Calculated properties

formula  space group  method  remark  magnetic moment [μB/atom]  measured
RbZnP  P63/mmc  hybrid DFT (HSE06)  -  0.00  -
Na1 O3 Rb1 Sn2  No. 155  r²SCAN+rVV10  -  0.00  -
Co1 Cu1 S2 Tl1  No. 9  DFT (r2SCAN)  -  0.00  -
Li3 Mg1 Ni2 O6  No. 12  r²SCAN+U  -  0.08  -
elpasolite Rb2KYF6  No. 225  DFT (r2SCAN)  -  0.00  -
CeTh3O8  Cmmm  DFT (r2SCAN)  -  0.00  -
Cd1 Na1 P1  No. 62  DFT (r2SCAN)  -  0.00  -
ThScSb  P4/nmm  r²SCAN+rVV10  the magnetic order is undecided  0.12  -
Al1 Cl7 Rb1 Sb1  No. 9  DFT-PBE  -  0.00  -
Br2 Cl7 Fe2 Tl3  No. 12  r²SCAN+U+rVV10  -  0.00  -
alpha-LiAlSiO4  No. 146  DFT (r2SCAN)  -  0.00  -
YMgFe2S4  Ima2  DFT (r2SCAN)  -  0.00  -
Co1 Fe1 O3  No. 12  r²SCAN+U  -  0.20  -
Mn1 Sb5 Zr3  No. 193  DFT (r2SCAN)  -  0.00  -
alpha-MnTe  P63/mmc  hybrid DFT (HSE06)  -  0.00  -
Gd1 Pt1  No. 62  DFT-PBE  -  0.00  saturation moment per atom = 3.35 μB (polycrystal, 4.2 K, spontaneous magnetization)
Li3AlSe3  Cm  hybrid DFT (HSE06)  -  0.00  -
Ba1 Ir1 O5 Sr2  No. 71  DFT (r2SCAN)  the magnetic order is undecided  0.00  -
Cu1 Ni2 Sc2 Si5  No. 72  DFT (r2SCAN)  -  0.00  -
Pt1 Si3 Sr1  No. 107  DFT-PBE  -  0.00  -
N6 Th1 W2 Y1  No. 44  DFT (r2SCAN)  -  0.00  -
Fe4 O9 Rb2  No. 166  DFT (r2SCAN)  the magnetic order is undecided  0.13  -
CaFe2PtO6  C2/c  hybrid DFT (HSE06)  -  0.00  -
Ba1 Co1 La1 O4  No. 129  DFT (r2SCAN)  -  0.00  -